Computed values

At the r2SCAN level, CaRh2GaGe [I4mm] shows a volume per atom of 18.0 Å³/atom.
According to LDA, In2SbSe [C2/m] has a volume per atom of 25.3 Å³/atom.
According to r2SCAN, Co3NiCu4 [Fmm2] has a volume per atom of 11.2 Å³/atom.
At the PET-OMAD-S (machine-learned potential) level, AlCu [P2_1/m] shows a volume per atom of 13.3 Å³/atom. Experiment gives AlCu (C2/m) a volume of 14.03 Å³/atom (diffraction).
At the r2SCAN level, Pb3ZnSSe3 [Amm2] shows a volume per atom of 28.0 Å³/atom.
According to PBEsol, FeAu2Ag6 [P-1] has a volume per atom of 16.2 Å³/atom.
According to r2SCAN, Hf4C2AsTe [P-6m2] has a volume per atom of 16.6 Å³/atom.
At the MACE-MPA-0 (machine-learned potential) level, Ta6Mo5Co [Immm] shows a volume per atom of 16.5 Å³/atom.